At the HSE06 level, Au3Pd2 (space group Immm) shows a density of states within about 0.2 eV of the Fermi level of 0.226 states/eV per atom.

At the r²SCAN level, SrCaSeTe (space group R3m) shows an energy of formation of -2.14 eV per atom.

According to HSE06, ordered SnSe0.2Te0.8 (space group C2/m) has an energy of formation of -0.29 eV per atom.

According to LDA, ZrSc3Mo6Cr2 (space group R3m) (remark: doubtful: it includes the strain energy of another functional's geometry) has an energy of formation of 0.02 eV per atom.

At the HSE06 level, Zn2Hf2S5O (space group P1) shows a theoretical band gap of 2.50 eV.

At the PBEsol level, Sr4NiPtCu2P4 (space group Imm2) shows a bulk modulus of 83 GPa.

At the r²SCAN level, scheelite-type BaMoO4 (space group I41/a) (uniaxial strain ∥ [100]: +1.6%) shows a volume of 16.8 Å³ per atom. Experimentally, unstrained BaMoO4 (I41/a) has a volume of 16.67 Å³/atom (298 K, diffraction).

According to PBEsol, ScTi2Al4 (space group I4/mmm) has a volume of 17.2 Å³ per atom.